In the lab, CaSi2O5 (C2/c) shows a volume of 10.00 Å³/atom (diffraction). We ran r2SCAN meta-GGA on titanite-type CaSi<sub>2</sub>O<sub>5</sub> and found that its average volume per atom is 10.0 Å³/atom. We ran r²SCAN+rVV10 on tetragonal Th<sub>4</sub>AuAs<sub>3</sub> (space group No. 139) and found that its average volume per atom is 27.3 Å³/atom. When trigonal Rh<sub>2</sub>RuTe<sub>6</sub> (space group No. 162) is calculated with r²SCAN+rVV10, the average volume per atom is 23.8 Å³/atom. When orthorhombic YMo<sub>4</sub>N<sub>5</sub> (space group No. 51) is calculated with r2SCAN meta-GGA, the average volume per atom is 12.1 Å³/atom. When orthorhombic AuSnO(BO<sub>3</sub>) (space group No. 62) is calculated with r²SCAN+rVV10, the average volume per atom is 13.1 Å³/atom. We ran r2SCAN meta-GGA on orthorhombic Ca<sub>3</sub>Sb (space group No. 62) and found that its average volume per atom is 35.2 Å³/atom. When monoclinic Sr<sub>4</sub>SiSe<sub>2</sub> (space group No. 11) is calculated with r2SCAN meta-GGA, the average volume per atom is 32.4 Å³/atom. We ran r2SCAN meta-GGA on tetragonal Mg<sub>3</sub>TaO<sub>5</sub> (space group No. 119) and found that its average volume per atom is 11.7 Å³/atom.